Calculated properties

GGA-PBEsol predicts that YB6 [Pm-3m] has a cell volume per atom of 9.7 Å³ per atom.
GGA-PBEsol gives cubic GaSb a cell volume per atom of 28.6 Å³ per atom.
rev-vdW-DF2 gives orthorhombic AlB7Sb8 [Pmm2, no. 25] a cell volume per atom of 23.9 Å³ per atom.
GGA-PBEsol predicts that rhombohedral InBPSb [R3m, no. 160] (at 1.5 GPa) has a cell volume per atom of 21.1 Å³ per atom.
AM05 gives trigonal BeZnO2 [P3m1, no. 156] a cell volume per atom of 9.3 Å³ per atom.
GGA-PBEsol predicts that monoclinic GeZn2O3 [Cm, no. 8] has a cell volume per atom of 12.5 Å³ per atom.
MACE-MPA-0 (machine-learned potential) predicts that tetragonal SrRu2GeO6 [P4/mmm, no. 123] (at 2 GPa) has a cell volume per atom of 12.3 Å³ per atom.
AM05 gives zinc blende InBi (-2.4% biaxial strain in the (110) plane) a cell volume per atom of 37.4 Å³ per atom. Measurements on unstrained InBi (P4/nmm) find a volume of 29.88 Å³/atom (diffraction).
PBE+U predicts that triclinic La5Re3CoO16 [P-1, no. 2] has a cell volume per atom of 13.2 Å³ per atom. When it is measured, the volume is 12.95 Å³/atom (diffraction).
GGA-PBEsol gives rhombohedral CdTi2SnO6 [R3, no. 146] a cell volume per atom of 12.3 Å³ per atom.
GGA-PBEsol predicts that PbSbO3 [Fm-3m] has a cell volume per atom of 14.6 Å³ per atom.
GGA-PBE gives tetragonal PdO2 [I4_1/amd, no. 141] (-0.5% uniaxial strain along [001]) a cell volume per atom of 12.8 Å³ per atom.